Calculated properties

With HSE, we obtain for Mg₂YAs₂ [P-3m1, No. 164] (remark: doubtful: it includes the strain energy of another functional's geometry) a formation energy per atom of -1.01 eV atom⁻¹.
With AM05, we obtain for the (11-20) surface of In2Ga2STe3 [R3m] (8.3 Å film) a workfunction of 4.28 eV.
With GGA-PBEsol, we obtain for IrB [P6₃/mmc, No. 194] a D(E) averaged from about 0.4 eV below to about 0.4 eV above EF of 0.148 states/eV per atom.
With r²SCAN, we obtain for the (100) surface of D023 MgAg3 [I4/mmm] (6.1 Å film) an average nearest-neighbor distance of 2.849 angstrom, a film thickness t from the outermost nuclear positions of 4.168 angstrom and a smallest interatomic separation of 2.817 angstrom.
Calculations on Ta substituting for Cr (14-fold site) in Cr [Pm-3n] (1 in 32) with PET-OMAD-S (machine-learned potential) yield an energy of substitution of 0.65 eV.
Calculations on SnSi₃C (010) [Imm2, No. 44] (t_film = 5.6 Å) with HSE yield a calculated electronic band gap of 0.00 eV.
With HSE, we obtain for SrZn₂Al₅ (010) [Immm, No. 71] (t_film = 14.6 Å) a workfunction of 4.00 eV.
With HSE, we obtain for the (100) surface of CaNi3Sb2 [C2/m] (7.1 Å film) a calculated electronic band gap of 0.00 eV.
Calculations on NaLiMgCoF₆ [R3, No. 146] with mBEEF (remark: doubtful: the cell isn't fully relaxed) yield a magnetization M of 0.30 μ_B/atom.
With SOGGA11, we obtain for Sr₂Ca₂Pt₂Pd [R3m, No. 160] a formation energy per atom of -0.53 eV atom⁻¹.
With SevenNet-0 (machine-learned potential), we obtain for Ba₃Ru₂ZnO₉ [P-3m1, No. 164] a G_Hill of 45.99 GPa, an isotropic Young's modulus in the Voigt–Reuss–Hill (VRH) scheme of 122.5 GPa, a c11 of 199.6 GPa, a c12 of 89.82 GPa, a c13 of 74.79 GPa and a c33 of 212.4 GPa.
Calculations on a neutral Sc-on-Al antisite in Mg4Sc5Al [P4/mmm] (40-atom cell, from the pure elements) with MACE-MPA-0 (machine-learned potential) yield a defect formation energy of 1.35 eV.
With r²SCAN, we obtain for NbFeNi₂ (100) [I4/mmm, No. 139] (t_film = 7.2 Å) a D(E) averaged from about 0.2 eV below to about 0.2 eV above EF of 0.814 states/eV per atom, a spin polarisation of the electronic states near the Fermi level of -24.98 % and a maximum atom-resolved spin moment of 3.077 Bohr magnetons.
With r²SCAN, we obtain for perovskite YVO₃ (001) [Pnma, No. 62] (t_film = 10.4 Å) a calculated electronic band gap of 0.00 eV. Experimentally, bulk YVO3 (orthorhombic perovskite, G-type spin and C-type orbital order, Pnma) has a band gap of 1.5 eV (single crystal, 10 K, reflectivity with Kramers-Kronig analysis).
With HSE, we obtain for Sc₂Hf₂N₃ [C2/m, No. 12] a calculated electronic band gap of 0.00 eV.
Calculations on WCr (001) [Imma, No. 74] (t_film = 17.0 Å) with r²SCAN yield a D(E) averaged from about 0.2 eV below to about 0.2 eV above EF of 0.630 states/eV per atom.
Calculations on ordered TiTa₀.₅Nb₀.₅C₂ [I4/mmm, No. 139] with HSE yield a D(E) averaged from about 0.4 eV below to about 0.4 eV above EF of 0.236 states/eV per atom.
With r²SCAN, we obtain for Sc₂MgGa [Fm-3m, No. 225] a unit-cell parameter a of 6.864 angstrom, a crystal density of 3.777 g/cm³, an average nearest-neighbor distance of 2.972 angstrom and a mean bond length at the Mg site for 8-fold coordination of 2.972 angstrom.
Calculations on a neutral v_{Ca} center in Ca₂PdCuP₂ [P-6m2, No. 187] (24-atom supercell, referenced to the pure elements) with SevenNet-0 (machine-learned potential) yield a defect formation energy of 3.15 eV.
With HLE17, we obtain for a Te_{Ti} center in ilmenite MgTiO₃ (1 of 8 replaced) a calculated width of the largest electronic gap close to EF of 1.920 eV and a calculated electronic gap between occupied and empty levels of 1.920 eV. Experimentally, undoped MgTiO3 (R-3) has a band gap of 3.7 eV (298 K).
Calculations on a neutral Mgᵢ center in Mg₇TiH₁₆ [Fm-3m, No. 225] (24-atom supercell, referenced to the pure elements) with PET-OMat-S (machine-learned potential) yield a defect formation energy of 3.90 eV.
With GGA-PBEsol, we obtain for Cs substituting for Ba in BaSO4 [Pnma] (1 in 8) a net magnetic moment of the simulation cell (spin only) of 1 Bohr magnetons and a maximum atom-resolved spin moment of 0.073 Bohr magnetons.
With r2SCAN+SOC, we obtain for a neutral Au_{Zn} center in Au₄AgZn₂Al [R-3m, No. 166] (32-atom supercell, referenced to the pure elements) (remark: doubtful: it includes the strain energy of another functional's geometry) a defect formation energy of 0.40 eV.
Calculations on HfTiCrIr [I4/mmm, No. 139] with optPBE-vdW yield a calculated electronic band gap of 0.00 eV.